PBEsol run on B2 KI, +0.8% biaxial strain in the (110) plane finished: ε_s = 9.6 [experiment: unstrained KI (Fm-3m): static permittivity = 5 (single crystal, 293 K, at 1 MHz)]
LDA run on Hf3Ti2Ga3 (P63/mcm), -1.2% biaxial strain in the (0001) plane (remark: doubtful: the average over energy may be far from the value at the Fermi level itself, and can even change the other way) finished: density of electronic states g(E) within roughly 0.4 eV on either side of the Fermi level = 0.857 states/eV per atom
MACE-MPA-0 (machine-learned potential) run on SrAl2HfO6 (P4/mmm), at 3 GPa finished: V/N = 10.1 Å³ per atom
PET-OMAD-S (machine-learned potential) run on trigonal Pb2HgS2Te (P3m1) finished: bulk modulus B = 24 GPa
PBEsol run on rhombohedral Fe2OSe (R-3m) (remark: not the ground state) finished: magnetization M = 1.55 Bohr magnetons per atom
r2SCAN run on tetragonal AlCu (P4/mmm) finished: bulk modulus B = 129 GPa
PBEsol run on Ba2CaTi3O9 (Cmmm) finished: elastic-constant Debye temperature T_D = 626.8 K
PET-MAD-S 1.6 (machine-learned potential) run on tetragonal AgBi2 (I4/mmm) finished: V/N = 27.1 Å³ per atom
HSE06@PBE run on rhombohedral MgGeO3 (R32), +1.6% biaxial strain in the (11-20) plane, other dimensions held finished: calculated lowest direct bandgap = 4.577 eV [experiment: unstrained MgGeO3 (Pbca): optical gap = 5.68 eV (polycrystal, 295 K, diffuse reflectance)]
HSE06@PBE run on monoclinic Ge8S2Se5Te (Pm), -2% uniaxial strain along [100] finished: calculated lowest direct bandgap = 0.950 eV
HSE06 run on anatase TiO2 (I41/amd) finished: calculated lowest direct bandgap = 3.833 eV [experiment: smallest direct gap = 3.5 eV (anatase)]
optB88-vdW run on monoclinic AlB7N6Sb2 (Pm) finished: V/N = 14.1 Å³ per atom